## CsAmCl3 (space group P4/mbm)
r²SCAN+rVV10 results
magnetic moment: 1.40 μB/atom

## Tl3SbS4 (space group I-43m)
r²SCAN, static, by perturbation theory results
powder-averaged static d: 25.61 pm/V
largest static d for like polarisations: 34.99 pm/V

## perovskite lanthanum tantalum oxynitride (space group Imma)
a calculation of effective masses (r²SCAN on HSE06's structure, without spin-orbit coupling) results
hole mass in the lightest direction: 0.87 mₑ
hole mass in the heaviest direction: 5.06 mₑ
holes' distance to the next band at their edge: 0.21 eV
electrons' least distance to the next band, among the states near their edge: 0.08 eV
holes' least distance to the next band, among the states near their edge: 0.13 eV
distance from the electrons' edge to the other spin's: 0.00 eV

## SbOI (antimonyl iodide) (space group Pnma)
HSE06 results
computed least direct gap: 2.78 eV

## K4HfTe3Cl2 (space group P2_1/m)
r²SCAN+rVV10 results
formation energy: -1.61 eV/atom

## K2NaMgP (space group P4/nmm)
r²SCAN+rVV10 results
density: 1.48 g/cm³
cohesive energy: 2.11 eV/atom
states at Fermi level: 0.267 per eV per atom

## InGaS3 (space group P-3m1)
r²SCAN+rVV10 results
remark: or more
hole mass in the heaviest direction: 50 mₑ

## CeThO4 (space group P4/mmm)
r²SCAN+D4 results
magnetic moment: 0.00 μB/atom

## Hg2SO4 (space group C2/c)
r²SCAN+rVV10 results
volume: 17.3 Å³/atom
experiment: Hg2SO4 (P2/c): volume = 16.61 Å³/atom (diffraction)

## LiZnSiPN4 (space group I-4)
HSE06 results
computed band gap: 4.59 eV

## CaPd2CuAs (space group P4/nmm)
r²SCAN+rVV10, from the optical spectrum results
plasma energy of the free electrons: 2.74 eV

## Cs2CdI2Cl2 (space group I4/mmm), gap: HSE06, wavelength: 589, thickness: 500
an independent-particle absorption spectrum (r²SCAN+rVV10, shifted to HSE06's gap) results
computed height of the onset of absorption above the band gap: 0.27 eV
spread of the onset of absorption between polarisations: 0.11 eV
absorption coefficient at 589 nm: 0.00 per μm
limiting solar efficiency of a film 500 nm thick: 0.9 %
refractive index at 589 nm: 1.90
birefringence at 589 nm: 0.102

## YSn3Te4 (space group Pm-3m)
r²SCAN, for the best-conducting or the mean polarisation results
energy of the lowest plasmon for the best-conducting or the mean polarisation: 0.94 eV

## KTa2S4 (space group Pm)
r²SCAN+rVV10 results
formation energy: -1.30 eV/atom

## Li2ZrTeO6 (space group R-3)
r2SCAN results
magnetic moment: 0.00 μB/atom

## Sm2Ti2O7 (space group Fd-3m)
r2SCAN results
remark: 4f moments left out
magnetic moment: 0.00 μB/atom